Simulation summary

Ge₃O₉Sn₂Zr (P-3m1, No. 164) by SevenNet-0 (machine-learned potential) (remark: without LO-TO splitting) => maximum zone-center phonon frequency (no LO-TO splitting) 871 cm-1
paraelectric lithium niobate by PBEsol (remark: without LO-TO splitting) => maximum zone-center phonon frequency (no LO-TO splitting) 873 cm-1; vs experiment: LiNbO3 (R-3): highest zone-centre phonon 738 cm⁻¹ (powder, Raman scattering)
CdHg4Se5 (Imm2) by PBEsol (remark: without LO-TO splitting) => maximum zone-center phonon frequency (no LO-TO splitting) 183 cm-1
Ni₃Sb₄Zr₃ (I-43d, No. 220), P = 7.5 GPa by r2SCAN (remark: without LO-TO splitting) => maximum zone-center phonon frequency (no LO-TO splitting) 297 cm-1
O₆SbTi₂Tl (Amm2, No. 38) by MACE-MPA-0 (machine-learned potential) (remark: without LO-TO splitting) => maximum zone-center phonon frequency (no LO-TO splitting) 638 cm-1
O₉Pb₃Ti₂Zr (Cmm2, No. 35), P = 7.5 GPa by PBE (remark: without LO-TO splitting) => maximum zone-center phonon frequency (no LO-TO splitting) 784 cm-1
TiSiO4 (F-43m) by PBE (remark: without LO-TO splitting) => maximum zone-center phonon frequency (no LO-TO splitting) 1050 cm-1
SiO₂ (silica) (I4₁/amd, No. 141) by non-SCC DFTB (tight binding) (remark: without LO-TO splitting) => maximum zone-center phonon frequency (no LO-TO splitting) 1028 cm-1; vs experiment: SiO2 (P42/mnm): highest zone-centre phonon 966.2 cm⁻¹ (Raman)
AsSe₄W (I4₁/a, No. 88) by PET-OMAD-S (machine-learned potential) (remark: without LO-TO splitting) => maximum zone-center phonon frequency (no LO-TO splitting) 227 cm-1
ordered Mg₀.₇₅Zn₀.₂₅O (Cmmm, No. 65), -1.6% axial strain in the [010] direction by PET-OMat-S (machine-learned potential) (remark: without LO-TO splitting) => maximum zone-center phonon frequency (no LO-TO splitting) 555 cm-1
ZrTiO4 (P-4m2) by rigid-ion Morse (force field) (remark: without LO-TO splitting) => maximum zone-center phonon frequency (no LO-TO splitting) 940 cm-1; vs experiment: ZrTiO4 (alloy, Pbcn): highest zone-centre phonon 799 cm⁻¹ (Raman spectroscopy)
TaVN2 (P-6m2), +1% biaxial strain in the (0001) plane by r2SCAN (remark: without LO-TO splitting) => maximum zone-center phonon frequency (no LO-TO splitting) 641 cm-1